Calculated properties

When the Sc$_2$IrAg (110) surface in Fm$\bar{3}$m (6.9 Å thin film) is calculated with hybrid DFT (HSE06), the DOS within ~0.2 eV of E$_F$ is 0.668 states/eV per atom.
We ran r2SCAN+D3(BJ) on the La$_2$SnO (100) surface in P4/nmm (9.4 Å thin film) and found that its electron work function is 2.6 eV.
We ran hybrid DFT (HSE06) on P replacing C in cubic dititanium carbide (25% P doping) and found that its DOS within ~0.4 eV of E$_F$ is 0.508 states/eV per atom.
When Hf replacing Nb in ordered Ta$_{0.75}$Nb$_{0.25}$Mo in P4/mmm (on 1 of 4 sublattice sites) is calculated with TM, the DOS within ~0.4 eV of E$_F$ is 0.813 states/eV per atom.
When a neutral Mg interstitial in SrMgZn in P31m (27-atom cell) is calculated with hybrid DFT (HSE06), the DOS within ~0.4 eV of E$_F$ is 0.576 states/eV per atom.
We ran optB88-vdW on Ba replacing La in LaPdSi in P2$_1$3 (12.5% Ba doping) and found that its DOS within ~0.4 eV of E$_F$ is 0.568 states/eV per atom.
When a neutral Y vacancy (site 2 of 4) in Y$_8$C$_4$Bi in C2/m (26-atom supercell) is calculated with DFT (PBEsol), the DOS within ~0.4 eV of E$_F$ is 0.668 states/eV per atom.
When the Cu$_3$Sn (10$\bar{1}$0) surface in P6$_3$/mmc (9.5 Å thin film) is calculated with hybrid DFT (HSE06), the theoretical bandgap is 0.0 eV. Experimentally, bulk Cu3Sn (Cmcm) has a band gap of 0 eV (metallic, no gap).
We ran DFT (r2SCAN) on Pb replacing Si (site 11 of 11) in ordered Ge$_{0.3125}$Si$_{0.6875}$ in Cm (on 1 of 22 sublattice sites) and found that its lattice parameter a is 25.69 Å, its b-axis length is 3.928 Å, its length of lattice vector c is 6.803 Å, its ⟨d⟩ from the doped site to its 4 NNs is 2.577 Å and its relative change in volume per atom is 2.404 %.
When Al substituting for Ga in rhombohedral LaGaO3 in R-3c (1 in 8) is calculated with DFT (PBEsol), the theoretical widest gap in the density of states around E$_F$ is 3.953 eV and the theoretical occupied-unoccupied gap is 3.953 eV. Experimentally, undoped LaGaO3 (Pnma) has a band gap of 4.4 eV.
When the Fe$_4$Pt$_3$Ni (110) surface in P4/mmm (7.5 Å thin film) is calculated with DFT (PBEsol), the specific surface energy is 2.5 J m⁻².
We ran DFT (PBEsol) on ordered Cd$_{0.75}$Hg$_{0.25}$S$_{0.5}$Te$_{0.5}$ in P3m1 and found that its cell volume per atom is 29 Å^3/atom.
We ran DFT (PBEsol) on CaPdMnGe$_2$ in I$\bar{4}$m2 and found that its theoretical bandgap is 0.0 eV.
When neutral interstitial Be in Be$_2$H$_4$BNO$_3$F$_2$ in R3 (52-atom supercell) is calculated with HSE06+D3(BJ), the theoretical widest gap in the density of states around E$_F$ is 7.034 eV and the theoretical occupied-unoccupied gap is 7.034 eV. In experiments on undoped Be2H4BNO3F2 (R32), the optical gap is 8.12 eV (UV absorption edge).
We ran hybrid DFT (HSE06) on Ge$_7$SSe$_2$Te$_4$ in Cm and found that its theoretical widest gap in the density of states around E$_F$ is 0.700 eV and its theoretical occupied-unoccupied gap is 0.700 eV.
We ran DFT (r2SCAN) on Sn replacing Mg in magnesium sesquicarbide in C2/m (on 1 of 24 sublattice sites) and found that its substitution energy E$_{sub}$ is 3.6 eV.
We ran DFT (r2SCAN) on a neutral Ag vacancy (site 2 of 3) in LaAg$_6$Al$_6$ in C2/m (26-atom host supercell, chemical potentials taken from the elemental phases) and found that its energy of formation is 1.0 eV.
When the LiFeSi$_2$O$_6$ pyroxene (001) surface in C2/c (9.9 Å thin film) is calculated with r2SCAN+rVV10 (remark: not the ground state), the specific surface energy is 1.6 J m⁻².
When Sb replacing S (site 1 of 3) in 6H-zinc sulphide in P6$_3$mc (on 1 of 24 sublattice sites) is calculated with DFT (PBEsol) (remark: doubtful: the moment doesn't fit the electron count, so bands are partly filled on this k-mesh), the total spin magnetic moment of the cell is 0.556 μ_B and the maximum local spin moment is 0.135 μ_B.
We ran HSE12 on the SrPS$_4$ (001) surface in P$\bar{1}$ (14.9 Å thin film) and found that its theoretical bandgap is 4.0 eV.
We ran PBEsol+DMFT on AgRh$_5$Co$_6$Al$_4$ in Cm and found that its maximum long-time d-shell magnetic moment in the paramagnetic phase is 1.337 μ_B, its maximum short-time (τ = 0) d-shell moment is 1.800 μ_B and its quasiparticle mass renormalisation is 2.862.
We ran SevenNet-0 (machine-learned potential) on neutral H in an interstitial position in Cs$_2$PaF$_7$ in C2/c (40-atom host supercell, chemical potentials taken from the elemental phases) and found that its energy of formation is 2.6 eV.
When SnGeSi$_4$ in P3m1 is calculated with SevenNet-0 (machine-learned potential), the shear modulus (VRH average) is 25.58 GPa, the E$_{VRH}$ is 67.66 GPa, the c$_{11}$ is 102.9 GPa, the c$_{12}$ is 45.67 GPa, the c$_{13}$ is 41.78 GPa and the c$_{33}$ is 108.0 GPa.
We ran r2SCAN+rVV10 on the (010) surface of NbVMo3 in Cmcm (15.6 Å film) and found that its DOS within ~0.2 eV of E$_F$ is 0.742 states/eV per atom.